Computed values

vdW-DF3-opt2 run on silicon diselenide (P-3m1, trigonal), on the lattice of SiS2 (remark: without LO-TO splitting) finished: maximum zone-center phonon frequency (no LO-TO splitting) = 496 cm-1; vs observed: unstrained SiSe2 (bulk chain structure of edge-sharing tetrahedra, Ibam): highest zone-centre phonon 515 cm⁻¹ (Raman)
DFT-HSE06 run on Ti-Ta-W compound TiTaW4 (Cmmm, orthorhombic) (remark: without LO-TO splitting) finished: maximum zone-center phonon frequency (no LO-TO splitting) = 268 cm-1
PET-MAD-S 1.6 (machine-learned potential) run on molybdenum phosphide Mo2P3 (P-6m2, hexagonal) (remark: without LO-TO splitting) finished: maximum zone-center phonon frequency (no LO-TO splitting) = 549 cm-1
DFT-r2SCAN run on CdCu2SiSe2Te2 (C2, monoclinic) (remark: without LO-TO splitting) finished: maximum zone-center phonon frequency (no LO-TO splitting) = 382 cm-1
DFT-PBEsol run on nickel diphosphide (Pnnm, orthorhombic) (remark: without LO-TO splitting) finished: maximum zone-center phonon frequency (no LO-TO splitting) = 455 cm-1
PET-OMAD-S (machine-learned potential) run on magnesium beryllium selenide MgBeSe2 (Cm, monoclinic) (remark: without LO-TO splitting) finished: maximum zone-center phonon frequency (no LO-TO splitting) = 505 cm-1
DFT-PBEsol run on Ge3SeTe2 (P3m1), -1.2% biaxial strain in the (0001) plane (remark: without LO-TO splitting) finished: maximum zone-center phonon frequency (no LO-TO splitting) = 189 cm-1
DFT-r2SCAN run on V4Cr (R-3m), at 12 GPa (remark: without LO-TO splitting) finished: maximum zone-center phonon frequency (no LO-TO splitting) = 306 cm-1